GaAl5SbAs5 (P3m1), -1.5% equibiaxial strain in (0001) by r2SCAN (remark: without LO-TO splitting) => ω_max(Γ) 396 cm⁻¹
Nb3Al2 (P4/mbm) by r2SCAN => N(E) within ~0.2 eV of EF 0.371 states/eV per atom, Voigt–Reuss–Hill shear modulus 104.1 GPa, E_VRH 258.1 GPa, C11 289.1 GPa, C12 110.0 GPa, C13 107.9 GPa
ordered In0.25Ga0.25Al0.5Sb (Amm2) by PBEsol => Voigt–Reuss–Hill shear modulus 26.45 GPa, E_VRH 67.49 GPa, ν_VRH 0.276, empirically predicted hardness HV 3.994 GPa, vL (polycrystal) 4.152 km s⁻¹, shear sound speed (polycrystalline) 2.310 km s⁻¹
Y6BiO12 (R-3), -2.4% strain along the [0001] axis, no transverse cell relaxation by r2SCAN => avg. NN distance rNN 2.167 Å, shortest Bi–neighbor distance in the first coordination shell 2.092 Å, longest Bi–neighbour distance in the first coordination sphere 2.092 Å
K2Pb2O3 (I2_13) by HSE06 => E_form -1.23 eV/atom
Y3PS2 (P-3m1) by HSE06 => N(E) within ~0.4 eV of EF 0.322 states/eV per atom
Ni2SiO4 (Fd-3m), +1.5% biaxial strain in the (111) plane by rigid-ion Morse (force field) => energy relative to the unstrained structure 5.075 meV atom⁻¹, average in-plane stress (σxx + σyy)/2 (tensile > 0) 5.589 GPa
K2RhO2F (P-3m1) by PET-OMat-S (machine-learned potential) => Voigt–Reuss–Hill shear modulus 46.97 GPa, E_VRH 118.4 GPa, C11 163.3 GPa, C12 42.34 GPa, C13 50.34 GPa, C33 130.5 GPa
HgI (Cmme) by HSE06+D3(BJ) => cell volume per atom 36.1 Å³ per atom [lab value: HgI (I4/mmm): volume 34.92 Å³/atom (150 K, diffraction)]
Li4OBrI (I4mm) by r2SCAN+rVV10 => theoretical energy band gap 5.15 eV
C (Fd-3m), +3.38% shear strain between [001] and [110] by r2SCAN => avg. NN distance rNN 1.519 Å, shortest C–neighbor distance in the first coordination shell 1.519 Å, longest C–neighbour distance in the first coordination sphere 1.565 Å
alpha-MgH2, 1.5 GPa by r2SCAN => C33 152.2 GPa, C44 43.08 GPa, ν_VRH 0.228, vL (polycrystal) 8.641 km s⁻¹, shear sound speed (polycrystalline) 5.132 km s⁻¹, Debye temperature ΘD from the average sound velocity 793.4 K
RbCdYF6 (P312) by HSE06 => lowest zone-center optical phonon frequency (negative if imaginary) 69.04 cm⁻¹
RuRhAl (Cmcm) by r2SCAN => E_form -0.27 eV/atom
ordered In1.5Al0.5AsBi (Fmm2) by r2SCAN => N(E) within ~0.2 eV of EF 0.018 states/eV per atom
BeCuGaS3 (Cm) by PBEsol => cell volume per atom 16.8 Å³ per atom
NiPtSn2 (P-3m1) by r2SCAN => N(E) within ~0.2 eV of EF 0.413 states/eV per atom, avg. Fermi velocity vF 8.631 10⁵ m/s
Sr2GaO3H (I4mm) by MACE-MPA-0 (machine-learned potential) => E_form -2.11 eV/atom
NiB (I4_1/amd) by r2SCAN+SOC => cell volume per atom 7.9 Å³ per atom [lab value: NiB (Cmcm): volume 8.02 Å³/atom (diffraction)]
Ag2ZnO2 (Ibam) by r2SCAN => E_form -0.63 eV/atom
BaAl2AuZn (I4mm) by PET-MAD-S 1.6 (machine-learned potential) => incompressibility 59 GPa
RuIn3 (P4_2/mnm), +2% equibiaxial strain in (110) by r2SCAN => energy relative to the unstrained structure 9.542 meV atom⁻¹, average in-plane stress (σxx + σyy)/2 (tensile > 0) 3.300 GPa
Nb3Mo3Pt2 (R32) by PBEsol => cell volume per atom 16.0 Å³ per atom
Nb2PtAl3 (Cmmm), +1% biaxial strain in the (001) plane by r2SCAN+rVV10 => N(E) within ~0.2 eV of EF 0.371 states/eV per atom